vdW-DF-cx gives a Ca2LaY(110) slab (space group P4mm) (7.9 Å thick film) a density of states within about 0.2 eV of the Fermi level of 1.418 states/eV per atom.
PBEsol gives a (001)-oriented slab of Fe3Co4 (~10 Å slab cut parallel to {100} of the cubic parent structure, with Pd occupying the outermost Co sites) a density of states within about 0.2 eV of the Fermi level of 0.766 states/eV per atom, a spin polarisation near the Fermi level of -59.26 % and a largest spin moment on one atom of 2.897 μB.
vdW-DF-cx gives Mg3La4Y (space group P4/mmm) a density of states within about 0.2 eV of the Fermi level of 1.195 states/eV per atom.
PBEsol predicts that an Ir2Si(311) slab (space group Fm-3m) (11.8 Å thick film) has a density of states within about 0.2 eV of the Fermi level of 0.868 states/eV per atom.
LDA predicts that Sr4S3 (space group R-3m) has a density of states within about 0.2 eV of the Fermi level of 0.307 states/eV per atom.
v2-sregTM gives a (001) film of HfAg (about 13 Å thick, with Ti for the outermost Hf) a density of states within about 0.2 eV of the Fermi level of 0.598 states/eV per atom, a spin polarisation near the Fermi level of 22.01 % and a largest spin moment on one atom of 1.082 μB.
HISS predicts that the (100) surface of Zr2AuGe2 (space group P4/mbm) (13.6 Å film) has a density of states within about 0.2 eV of the Fermi level of 0.393 states/eV per atom.
PBEsol predicts that Y2Pd2In (space group P4/mbm) (remark: doubtful) has a density of states within about 0.2 eV of the Fermi level of 0.481 states/eV per atom.
SOGGA gives a La3Pd2Sn4(010) slab (space group C2/m) (9.4 Å thick film) a density of states within about 0.2 eV of the Fermi level of 0.688 states/eV per atom.
r²SCAN gives a TiNbMoCo(100) slab (space group Imm2) (8.0 Å thick film) (remark: doubtful) a density of states within about 0.2 eV of the Fermi level of 0.957 states/eV per atom.
r²SCAN predicts that PdAl4Si (space group R-3m) has a density of states within about 0.2 eV of the Fermi level of 0.293 states/eV per atom.
r²SCAN gives a (100)-oriented slab of Sc2Te (≈8 Å thick, Sc → Hf substitution at the outermost Sc sites) a density of states within about 0.2 eV of the Fermi level of 1.235 states/eV per atom.
HISS gives the (101) surface of Lu2Au2Sn (space group P42/mnm) (10.5 Å film) a density of states within about 0.2 eV of the Fermi level of 0.359 states/eV per atom.
LDA predicts that the (110) surface of Li2CaGe (space group Fm-3m) (11.6 Å film) has a density of states within about 0.2 eV of the Fermi level of 0.260 states/eV per atom.
LDA predicts that a LaNiGeN(100) slab (space group P4/nmm) (3.8 Å thick film) has a density of states within about 0.2 eV of the Fermi level of 0.273 states/eV per atom.
PBEsol gives eta-Mn3N2 (space group I4/mmm) (remark: not the ground state) a density of states within about 0.2 eV of the Fermi level of 0.709 states/eV per atom, a spin polarisation near the Fermi level of -30.12 % and a largest spin moment on one atom of 2.446 μB. In the lab, Mn3N2 (I4/mmm) shows an ordered moment of 3.4 μB (for Mn, 11 K, neutron powder diffraction).
r²SCAN gives the (010) surface of ScHf2Zr3N6 (space group C2/m) (9.6 Å film) a density of states within about 0.2 eV of the Fermi level of 0.409 states/eV per atom.
HSEsol gives MnP-type NiSi (space group Pnma) a density of states within about 0.2 eV of the Fermi level of 0.181 states/eV per atom.
r²SCAN gives a Hf4TaN4(001) slab (space group I4/m) (6.8 Å thick film) a density of states within about 0.2 eV of the Fermi level of 0.413 states/eV per atom.
PBEsol predicts that a GaSn2Sb(110) slab (space group I-42d) (11.2 Å thick film) has a density of states within about 0.2 eV of the Fermi level of 0.172 states/eV per atom.
r²SCAN predicts that a Sc3Pd2(100) slab (space group P4/mbm) (3.6 Å thick film) has a density of states within about 0.2 eV of the Fermi level of 1.100 states/eV per atom.
HSE06+D3(BJ) predicts that a two-dimensional crystal of NbWSSe3 (space group Pmn21) (2-layer slab) has a density of states within about 0.2 eV of the Fermi level of 0.318 states/eV per atom.
PBEsol gives a TbAl2Ge2(11-20) slab (space group P-3m1) (4.2 Å thick film) a density of states within about 0.2 eV of the Fermi level of 1.786 states/eV per atom, a spin polarisation near the Fermi level of -77.02 % and a largest spin moment on one atom of 5.751 μB.
v2-sregTM gives a Ta5Mo(110) slab (space group P4/mmm) (9.2 Å thick film) a density of states within about 0.2 eV of the Fermi level of 1.089 states/eV per atom.
BLYP predicts that the (110) surface of CaIrO3 (space group Cmcm) (9.0 Å film) (remark: doubtful) has a density of states within about 0.2 eV of the Fermi level of 0.488 states/eV per atom and a largest spin moment on one atom of 0.000 μB.
r2SCAN+rVV10 gives BaLa2Se3 (space group P-3m1) a density of states within about 0.2 eV of the Fermi level of 0.432 states/eV per atom.
PBEsol gives Pr2NBi (space group P4/nmm) a density of states within about 0.2 eV of the Fermi level of 3.612 states/eV per atom, a spin polarisation near the Fermi level of 97.98 % and a largest spin moment on one atom of 1.835 μB.
r2SCAN+rVV10 predicts that the (110) surface of CoCuAl2 (space group Fm-3m) (6.1 Å film) has a density of states within about 0.2 eV of the Fermi level of 0.564 states/eV per atom.
PBEsol predicts that Mn3Co (space group Fm-3m) (remark: doubtful) has a density of states within about 0.2 eV of the Fermi level of 1.021 states/eV per atom, a mean Fermi velocity of 1.946 10⁵ m/s, a spin polarisation near the Fermi level of 62.70 %, a shear modulus (Hill average) of 98.84 GPa, a Young's modulus (Hill average) of 254.3 GPa and an elastic constant C11 of 285.6 GPa.
PBEsol gives a TiAlN(100) slab (space group I-4m2) (4.2 Å thick film) a density of states within about 0.2 eV of the Fermi level of 0.822 states/eV per atom.
PBEsol+SOC predicts that MnCo4Al5 (space group P4/mmm) has a density of states within about 0.2 eV of the Fermi level of 0.482 states/eV per atom, a largest spin moment on one atom of 1.933 μB and a largest orbital moment on one atom, in size of 0.035 μB.
LDA gives the (010) surface of Ca2PtP (space group Amm2) (6.4 Å film) a density of states within about 0.2 eV of the Fermi level of 0.597 states/eV per atom.